formula	space group	system	method	remark	result	experiment
RuWMo2	Fm-3m	on the lattice of NbWMo2	PBE	-	near-Fermi-level density of states (DOS, window half-width ≈ 0.2 eV) 1.434 states/eV per atom; ⟨vF⟩ 3.303 10⁵ m/s; G_Hill 70.57 GPa; modulus of elasticity (Hill average) 190.9 GPa; single-crystal elastic constant C11 290.6 GPa; single-crystal elastic constant C12 177.6 GPa	-
rock-salt CdSe	-	-	AM05	doubtful	near-Fermi-level density of states (DOS, window half-width ≈ 0.2 eV) 0.198 states/eV per atom	-
KBiO₂	R3̄m	-	RPBE	-	formation energy -1.24 eV atom⁻¹	-
RbSO₂F	P2₁/m	-	HSE06@PBE	-	calculated electronic band gap 5.73 eV	-
body-centered cubic V	-	-	PBEsol	-	near-Fermi-level density of states (DOS, window half-width ≈ 0.2 eV) 1.789 states/eV per atom; ⟨vF⟩ 3.901 10⁵ m/s; Drude ħω_p (rms average over x, y and z) 8.070 eV; direction-averaged ρλ 3.497 10⁻¹⁶ Ω m²	plasma energy = 4.92 eV (from infrared Drude fit, optical)
zinc-blende AlP	F4̄3m	-	r²SCAN	-	calculated Eg (direct) 3.908 eV	smallest direct gap = 3.62 eV
NaNbSe₂	P6₃/mmc	(0001)-plane biaxial strain: +2.4%	MACE-MPA-0 (machine-learned potential)	-	volume 21.6 Å3/atom	unstrained NaNbSe2 (P63/mmc): volume = 20.10 Å³/atom (diffraction)
LiMgPdHg	F4̄3m	-	optB86b-vdW	-	formation energy -0.45 eV atom⁻¹	-
BeIn₂P₂S	P6̄m2	fixed BeLu₂P₂S cell	r²SCAN	-	calculated Eg (direct) 0.650 eV	-
Ir₂GeSi₂	I4/mmm	(001)-plane biaxial strain: +1.5%	r²SCAN	-	volume 16.3 Å3/atom	-
In₈P₃As₂Sb₃	Pm	-	SevenNet-0 (machine-learned potential)	-	formation energy -0.15 eV atom⁻¹	-
MgNiV₄O₈	Cc	-	PBE+U	-	formation energy -2.44 eV atom⁻¹	-